Computed values

DFT-LDA run on CuSbBr4 [P2/m], at 2 GPa finished: atomic volume = 25 Å³ per atom
PET-OMat-S (machine-learned potential) run on Be2CGe [P63/mmc] (remark: doubtful: it relaxed to a cell whose proportions differ from the given one's by over 8%) finished: atomic volume = 12 Å³ per atom
DFT-LDA run on ordered Sn0.5Ge0.5Te [R-3m] finished: atomic volume = 28 Å³ per atom
optB86b-vdW run on NaHF2 [R-3m] finished: atomic volume = 12 Å³ per atom [measured: volume 11.98 Å³/atom (diffraction)]
GGA-PBE run on AgNiBiBr [R3m], external pressure of 4.5 GPa finished: atomic volume = 22 Å³ per atom
PET-OMat-S+D3(BJ) (machine-learned potential) run on CaH2 [Fm-3m], external pressure of 1.5 GPa finished: atomic volume = 12 Å³ per atom [measured: CaH2 (Pnma) at ambient pressure: volume 12.23 Å³/atom (293 K, diffraction)]
GGA-PBE run on CoGa2O4 [Fd-3m] finished: atomic volume = 11 Å³ per atom
PET-OMAD-S+D3(BJ) (machine-learned potential) run on Sb2Se2Te [R-3m], biaxial ε∥ = +2%, (0001) plane finished: atomic volume = 27 Å³ per atom [measured: unstrained Sb2Se2Te (R3m): volume 28.79 Å³/atom (diffraction)]